Simulation summary

Compound, Symmetry, Case, Method, Remark, Result, experiment
RuFe, R-3m, -, DFT (PBE), not the ground state, mass per unit volume 10.20 g/cc; mean nearest-neighbour distance 2.610 angstrom; unit cell dimension a 2.638 angstrom; unit cell dimension c 12.71 angstrom; d_min(Ru–any atom) 2.610 angstrom, -
ZrSiC2, P3m1, -, LAK, doubtful, electron effective mass m* 1.23 mₑ, -
W3SnC, Pm-3m, -, vdW-DF2, -, density of states within about 0.2 eV of the Fermi energy 0.548 states/eV per atom, -
Ni3Cu4, I4/mmm, -, r2SCAN meta-GGA, -, calculated band-gap energy 0.00 eV, -
GaBiO4, P3_121, -, DFT-LDA, doubtful, hole effective mass (harmonic mean over directions) 5.072 mₑ, -
SrMn3O6, C2/m, -, PBE+U, -, unit cell dimension a 21.00 angstrom; b-axis lattice constant 3.997 angstrom; unit cell dimension c 5.712 angstrom; conventional unit cell angle β 98.40 degrees, -
Mg2SSe, R-3m, "biaxially strained by +2.4% in the (11-20) plane, cell otherwise fixed", DFT (PBEsol), without LO-TO splitting, maximum zone-center phonon frequency (no LO-TO splitting) 330 1/cm, -
In5GaN6, P3m1, uniaxial strain ε = +1% along [0001], PET-MAD-S 1.6 (machine-learned potential), -, mean atomic volume 14.9 Å^3/atom, -
PbGe2Se3, Immm, -, r2SCAN meta-GGA, -, mean atomic volume 24.7 Å^3/atom, -
Pt2NiCu3, P-3m1, -, DFT (PBEsol), -, magnetic moment per atom 0.15 μB per atom, -
Sc2InAlO6, P-6m2, at p = 16 GPa, DFT-LDA, -, unit cell dimension a 3.293 angstrom; unit cell dimension c 11.28 angstrom; mass per unit volume 5.138 g/cc; mean nearest-neighbour distance 1.936 angstrom; average distance from the In site to its 5 nearest neighbors 1.978 angstrom, -
Ga6SbAs5, P3m1, -, MACE-MPA-0+D3(BJ) (machine-learned potential), -, modulus of rigidity (Hill average) 32.14 GPa; Young's modulus (Voigt–Reuss–Hill average) 83.61 GPa; elastic constant C11 111.1 GPa; elastic constant C12 51.32 GPa; elastic constant C13 38.98 GPa; elastic constant C33 150.7 GPa, -
SrMgS2, R-3m, uniaxial strain ε = -1% along [11-20], PET-MAD-S 1.6 (machine-learned potential), without LO-TO splitting, maximum zone-center phonon frequency (no LO-TO splitting) 288 1/cm, -
Sc2HfO5, Cmc2_1, -, MACE-MPA-0 (machine-learned potential), without LO-TO splitting, maximum zone-center phonon frequency (no LO-TO splitting) 708 1/cm, -
TiWCu4, F-43m, -, PET-OMat-S (machine-learned potential), -, v_L (polycrystal) 4.897 km s⁻¹; transverse elastic wave velocity in the polycrystal 2.471 km s⁻¹; Debye temperature from elastic wave velocities 348.5 K, -
In2Al2S3Se, Pm, "(010) biaxial strain, ε = -1.5%", DFT (PBEsol), -, longest Se bond length in the first coordination shell 2.678 angstrom; strain perpendicular to the (010) plane 0.720 %, -
TaWMo3N5, P3m1, -, DFT (PBEsol), -, formation energy from the elements -0.65 eV/atom, -
InGa2Al2As5, Cm, -1% biaxial strain in the (001) plane, PET-OMAD-S (machine-learned potential), -, ΔE vs. the undeformed cell 1.583 meV/atom; mean in-plane stress σ_∥ (positive = tensile) -1.085 GPa, -
Mg4MnO5, R-3m, +0.8% uniaxial strain along [0001], rigid-ion Morse (force field), -, ΔE vs. the undeformed cell 0.470 meV/atom; axial stress under uniaxial loading (tensile positive) 1.954 GPa, -
CuAl2Se4, Fd-3m, -, SevenNet-l3i5 (machine-learned potential), without LO-TO splitting, maximum zone-center phonon frequency (no LO-TO splitting) 289 1/cm, -
CuPt-ordered Ga2PAs, R3m, -, LAK, doubtful: it includes the strain energy of another functional's geometry, formation energy from the elements -0.52 eV/atom, -
Ga5P3As2, R3m, -, r2SCAN meta-GGA, -, calculated band-gap energy 1.46 eV, "GaAs0.4P0.6 (alloy, F-43m): band gap = 2.1 eV (300 K)"
La2BiFeO6, R-3, -, DFT (PBEsol), doubtful, magnetic moment per atom 0.49 μB per atom, -
SiSSe, P3m1, -, PET-OMat-S+D3(BJ) (machine-learned potential), -, modulus of rigidity (Hill average) 25.52 GPa; Young's modulus (Voigt–Reuss–Hill average) 65.56 GPa; elastic constant C11 158.9 GPa; elastic constant C12 42.25 GPa; elastic constant C13 24.32 GPa; elastic constant C33 45.19 GPa, -